Computed values

Crystal & Space group & System & Functional & Remark & Result & experimental value \\
\hline
Hf4NbN5 & I4/mmm & - & revPBE & doubtful & density of electronic states g(E) within roughly 0.2 eV on either side of the Fermi level 0.333 states/eV per atom & - \\
Ti4IrNi3Si4 & Pm & - & MACE-MPA-0 (machine-learned potential) & - & arithmetic mean of the Voigt and Reuss shear moduli 85.30 GPa; Young's modulus (Voigt–Reuss–Hill average) 218.7 GPa; ν$_{H}$ 0.282; speed of sound (longitudinal, polycrystalline) 6.416 km s⁻¹; transverse wave speed c$_{T}$ in a polycrystalline solid 3.535 km s⁻¹; Debye temperature Θ$_{D}$ from the average sound velocity 491.1 K & - \\
Ru-Pt-Ni compound Ru$_{2}$PtNi & P4/mmm, #123 & - & DFT (r2SCAN) & - & density of electronic states g(E) within roughly 0.2 eV on either side of the Fermi level 1.556 states/eV per atom; mean Fermi speed 3.158 10⁵ m/s & - \\
ordered In$_{0.75}$Ga$_{0.25}$P$_{0.5}$As$_{0.5}$ & Amm2, #38 & at 2 GPa & DFT (PBEsol) & doubtful: the gap is so narrow that the bands may be inverted & average electron effective mass 0.02 m₀ & - \\
zinc cadmium magnesium oxide ZnCdMg$_{4}$O$_{6}$ & Cm, #8 & - & DFT (PBE) & doubtful & harmonic average of the effective mass of holes over crystal directions 1.253 m₀ & - \\
rock-salt lanthanum arsenide & Fm$\bar{3}$m, #225 & +1% uniaxial strain along [110] & DFT (PBE) & - & calculated band gap 0.00 eV & - \\
Pd (palladium) & - & - & DFT (PBE) & - & bulk elastic modulus 169 GPa & bulk modulus 180.8 GPa (fcc) \\
ordered W$_{0.25}$Mo$_{0.75}$Co & P$\bar{6}$m2, #187 & - & DFT (PBE) & - & heat of formation 0.21 eV/atom & - \\
ordered BaZr$_{0.5}$Ti$_{0.5}$O$_{3}$ & P4/mmm, #123 & +1% uniaxial strain along [110] & rigid-ion Morse (force field) & - & V/N 13.9 Å^3/atom & - \\
Y$_{2}$GeSiO$_{7}$ & Cm, #8 & - & DFT (PBEsol) & - & cell parameter a 6.917 Å; lattice parameter b 9.043 Å; lattice parameter c 4.845 Å; mass per unit volume 4.374 g/cm^3; mean nearest-neighbour distance 1.783 Å & - \\
PbSn4Se5 & I4/mmm & -1.2% uniaxial strain along [100] & DFT (PBE) & - & calculated band gap 0.00 eV & - \\
yttrium scandium aluminum nitride YSc$_{2}$AlN$_{4}$ & P2/m, #10 & - & PET-OMAD-S (machine-learned potential) & - & arithmetic mean of the Voigt and Reuss shear moduli 127.6 GPa; Young's modulus (Voigt–Reuss–Hill average) 313.4 GPa; ν$_{H}$ 0.228; speed of sound (longitudinal, polycrystalline) 8.701 km s⁻¹; transverse wave speed c$_{T}$ in a polycrystalline solid 5.167 km s⁻¹; Debye temperature Θ$_{D}$ from the average sound velocity 757.6 K & - \\
tantalum vanadium carbide TaVC$_{2}$ & R$\bar{3}$m, #166 & - & DFT (PBEsol) & without LO-TO splitting & highest Γ-point phonon frequency 718 cm-1 & - \\
ordered InP$_{0.5}$As$_{0.25}$Sb$_{0.25}$ & R3m, #160 & - & LAK & - & V/N 30.1 Å^3/atom & - \\
ScCo2 & Fd-3m & - & DFT (PBEsol) & - & cell parameter a 6.775 Å; mass per unit volume 6.957 g/cm^3; mean nearest-neighbour distance 2.533 Å & a = 6.89 Å (diffraction) \\
ZrCl4 & P2/c & at 8 GPa & PBE+D3(BJ) & - & V/N 21.2 Å^3/atom & ZrCl4 (P2/c) at ambient pressure: volume 27.82 Å³/atom (diffraction) \\
Ti-Nb-Co-Al compound TiNbCo$_{4}$Al$_{2}$ & P$\bar{4}$m2, #115 & +1% biaxial strain in the (001) plane & PET-OMat-S (machine-learned potential) & - & V/N 13.1 Å^3/atom & - \\
Cs$_{2}$S$_{3}$ (dicesium trisulfide) & Cmc2$_{1}$, #36 & -1% biaxial strain in the (010) plane & DFT (PBEsol) & without LO-TO splitting & highest Γ-point phonon frequency 460 cm-1 & - \\
L12 YPt$_{3}$ & Pm$\bar{3}$m, #221 & - & DFT (PBEsol) & - & mass per unit volume 16.70 g/cm^3; mean nearest-neighbour distance 2.873 Å; cell parameter a 4.063 Å; avg. NN distance at the Pt site (12 neighbors) 2.873 Å & a = 4.075 Å (ordered Cu3Au type) \\
gallium aluminum nitride Ga$_{5}$AlN$_{6}$ & Cm, #8 & -2.4% biaxial strain in the (001) plane & GFN1-xTB (tight binding) & - & total energy per atom referenced to zero strain 10.40 meV per atom; direction-averaged in-plane stress σ$_{ip}$ (positive for tension) -5.584 GPa & - \\
ordered MgGa$_{0.5}$Al$_{1.5}$O$_{4}$ & Cm, #8 & - & MACE-MPA-0 (machine-learned potential) & - & lowest zone-center optical phonon frequency (negative if imaginary) 133.6 cm-1 & - \\
scandium barium niobium oxide ScBa$_{2}$NbO$_{6}$ & P4/mmm, #123 & -1.6% biaxial strain in the (001) plane & DFT (PBE) & - & total energy per atom referenced to zero strain 7.612 meV per atom; direction-averaged in-plane stress σ$_{ip}$ (positive for tension) -5.509 GPa & - \\
ordered Ga$_{0.5}$Al$_{0.5}$P & R3m, #160 & - & DFT (PBE) & without LO-TO splitting & highest Γ-point phonon frequency 426 cm-1 & - \\
Ba-Ag compound BaAg$_{5}$ & P6/mmm, #191 & on the lattice of BaSn5 & DFT (PBE) & - & lowest zone-center optical phonon frequency (negative if imaginary) -45.85 cm-1 & - \\
W2Mo2S3Te5 & Pm & -0.75% uniaxial strain along [100] & optB88-vdW & - & harmonic average of the effective mass of holes over crystal directions 2.042 m₀; total energy per atom referenced to zero strain 0.574 meV per atom; applied uniaxial stress (σ > 0 for tension) -1.004 GPa & - \\
rhombohedral antimony & - & -1.5% biaxial strain in the (10-10) plane & DFT (PBEsol) & - & V/N 29.4 Å^3/atom & unstrained Sb (R-3m): volume 29.96 Å³/atom (4 K, diffraction) \\
TaNbSi2 & R-3m & - & DFT (PBE) & - & DOS at E$_{F}$ 0.619 states/eV per atom; mean Fermi speed 5.464 10⁵ m/s & - \\
barium palladium antimonide BaPd$_{2}$Sb$_{2}$ & P4/mmm, #123 & -2% biaxial strain in the (001) plane & DFT (PBEsol) & - & calculated band gap 0.00 eV & - \\
SnC (tin carbide) & P6$_{3}$mc, #186 & -0.8% uniaxial strain along [1-100] & DFT (PBE) & - & total energy per atom referenced to zero strain 0.765 meV per atom; applied uniaxial stress (σ > 0 for tension) -1.782 GPa & - \\
HfNbCN & R3m, #160 & -1% uniaxial strain along [0001] & WC & - & density of electronic states g(E) within roughly 0.2 eV on either side of the Fermi level 0.338 states/eV per atom; mean Fermi speed 6.611 10⁵ m/s & - \\
BiGe$_{2}$SbSe$_{5}$ & P3m1, #156 & - & rev-vdW-DF2 & - & mass per unit volume 6.277 g/cm^3; mean nearest-neighbour distance 2.830 Å; cell parameter a 4.056 Å; lattice parameter c 16.17 Å; avg. NN distance at the Bi site (6 neighbors) 2.971 Å & - \\
berthierite (FeSb$_{2}$S$_{4}$) & - & -1.6% uniaxial strain along [100] & PET-OMat-S (machine-learned potential) & - & V/N 20.3 Å^3/atom & unstrained FeSb2S4 (Pnma): volume 21.65 Å³/atom (diffraction) \\